KRbAs$_{2}$F$_{12}$ (P$\bar{1}$), Si atom occupying an As lattice site, 1 in 4 by PBEsol => net spin magnetization integrated over the cell 1 Bohr magnetons, largest atomic spin magnetic moment 0.147 Bohr magnetons
ordered Hf$_{0.5}$Ti$_{0.5}$N (010) surface (Pmmn), 8.7 Å film by LDA (remark: doubtful: it includes the strain energy of another functional's geometry) => surface formation energy 1.98 J/m^2
GaTa4Se8 (F-43m), (001) surface, 15.5 Å film by PBEsol => electronic density of states near the Fermi level (within about 0.2 eV) 0.373 states/eV per atom
ordered FeS$_{0.5}$Se$_{0.5}$ (P4mm), ultrathin sheet, 1 layer by PBEsol (remark: doubtful) => work function φ 4.79 eV
chalcopyrite CdGeAs$_{2}$ (110) surface, 6.3 Å film by PBEsol => average nearest-neighbor distance 2.458 angstrom, film thickness measured between the outermost atomic centers 5.021 angstrom, min. internuclear distance 2.345 angstrom
Sc$_{7}$Cl$_{10}$ (C2/m), neutral H interstitial, 51-atom cell by PBEsol => max. displacement of host atoms 0.064 angstrom
Sn$_{3}$TiMg$_{2}$O$_{10}$ (Cm) by r2SCAN => average electron effective mass 0.56 m0
rock-salt AgBr (Fm$\bar{3}$m), neutral Cu interstitial, 32-atom cell, Ag-rich by PET-OMat-S+D3(BJ) (machine-learned potential) => E$_{f}$ 1.28 eV
YCl$_{3}$ (C2/m), ultrathin sheet, 1 layer by PBE+D3(BJ) => harmonic mean of the directional hole effective masses 1.604 m0
6R-CaSi$_{2}$ (R$\bar{3}$m) by RPBE => electronic density of states near the Fermi level (within about 0.2 eV) 0.168 states/eV per atom
ScInSiGeO7 (P1) by LDA (remark: doubtful: it includes the strain energy of another functional's geometry) => mixing enthalpy with respect to C2 ScInSi$_{2}$O$_{7}$ and C2 ScInGe$_{2}$O$_{7}$ 4.638 meV atom⁻¹
In2GaAl2As5 (Cm), (010) surface, 4.1 Å film by LDA => E$_{vac}$ − E$_{VBM}$ 5.43 eV
ordered W$_{0.5}$Mo$_{0.5}$Te$_{2}$ (P2$_{1}$/m) by PBE+D3(BJ) => electronic density of states near the Fermi level (within about 0.4 eV) 0.334 states/eV per atom
SnHf2TiO8 (P3m1) by MS2 => harmonic mean of the directional hole effective masses 1.642 m0
zinc-blende CdO (110) surface, 5.5 Å film by r²SCAN+D4 => E$_{vac}$ − E$_{VBM}$ 5.69 eV
WMoS2Se2 (P-6m2), F substituting for S, 1 in 8 by PBE+D3(BJ) => unit-cell parameter a 3.209 angstrom, unit-cell parameter c 12.37 angstrom, average distance from the dopant site to its 3 nearest neighbors 2.291 angstrom, lattice volume change on a per-atom basis -0.689 %
tetrataenite (FeNi) by PBEsol => electronic density of states near the Fermi level (within about 0.2 eV) 0.635 states/eV per atom, mean Fermi speed 4.596 10⁵ m/s, spin polarization ratio near the Fermi energy -28.94 %, largest atomic spin magnetic moment 2.541 Bohr magnetons [observed: FeNi (alloy, Fm-3m): ordered moment = 2.6 μB (for Fe, neutron diffuse scattering)]
MnRh (Pm-3m), (110) surface, 16.7 Å film by LDA => electronic density of states near the Fermi level (within about 0.2 eV) 0.999 states/eV per atom, spin polarization ratio near the Fermi energy 40.52 %, largest atomic spin magnetic moment 3.462 Bohr magnetons
Ga$_{3}$AlSr (I$\bar{4}$m2) by rev-vdW-DF2 (remark: doubtful: it includes the strain energy of another functional's geometry) => mixing enthalpy with respect to I4/mmm SrAl$_{4}$ and I4/mmm SrGa$_{4}$ -12.13 meV atom⁻¹
ordered Sn$_{0.25}$Si$_{0.75}$ (R$\bar{3}$m), Al atom occupying a Sn lattice site, 1 in 8 by LDA (remark: doubtful: it includes the strain energy of another functional's geometry) => substitution energy E$_{sub}$ -0.08 eV
MoSTe (Cm), ultrathin sheet, 3 layers by LDA (remark: doubtful) => conduction band minimum below the vacuum level 4.30 eV
Co$_{2}$CuS$_{4}$ (I4$_{1}$/amd), Bi atom occupying a Cu lattice site, 1 in 4 by PET-MAD-S 1.6 (machine-learned potential) => substitution energy E$_{sub}$ 1.68 eV
Pt2Pd4Si3 (Amm2), Zn substituting for Pd (site 1 of 3), 1 in 16 by SevenNet-l3i5 (machine-learned potential) => substitution energy E$_{sub}$ 1.09 eV
CrAu4 (I4/m), (110) surface, 13.8 Å film by CHGNet 0.3.0 (machine-learned potential) => surface formation energy 0.39 J/m^2
phenacite-type Ge$_{3}$N$_{4}$, B atom occupying a Ge lattice site, 1 in 12 by PBEsol (remark: doubtful: it includes the strain energy of another functional's geometry) => substitution energy E$_{sub}$ 0.53 eV
Ti2Co4AgAl (Cmmm) by PBEsol => unit-cell parameter a 6.058 angstrom, cell parameter along the b axis 11.26 angstrom, unit-cell parameter c 2.895 angstrom, ρ 7.841 g/cm^3, average nearest-neighbor distance 2.479 angstrom, min. internuclear distance 2.452 angstrom
Li$_{2}$S$_{3}$ (Cmc2$_{1}$) by MACE-MPA-0 (machine-learned potential) => volume per atom 20.0 Å³ per atom
InKTe$_{2}$ (I4/mcm), Pb atom occupying an In lattice site, 1 in 8 by LDA (remark: doubtful) => net spin magnetization integrated over the cell 0.000 Bohr magnetons, largest atomic spin magnetic moment 0.000 Bohr magnetons
Co$_{2}$AsI (11$\bar{2}$0) surface (P$\bar{6}$m2), 10.8 Å film by PBEsol => surface formation energy 0.60 J/m^2
delta′-Ti$_{2}$N by SevenNet-0 (machine-learned potential) => enthalpy of formation -1.37 eV/atom [observed: Ti2N (P42/mnm): formation enthalpy = -397.4 kJ/mol (handbook value quoted as experimental)]
CuZrSiAs (P4/nmm) by WC (remark: doubtful: it includes the strain energy of another functional's geometry) => enthalpy of formation -0.67 eV/atom
YLaO$_{3}$ (P3m1) by PBEsol => enthalpy of formation -3.56 eV/atom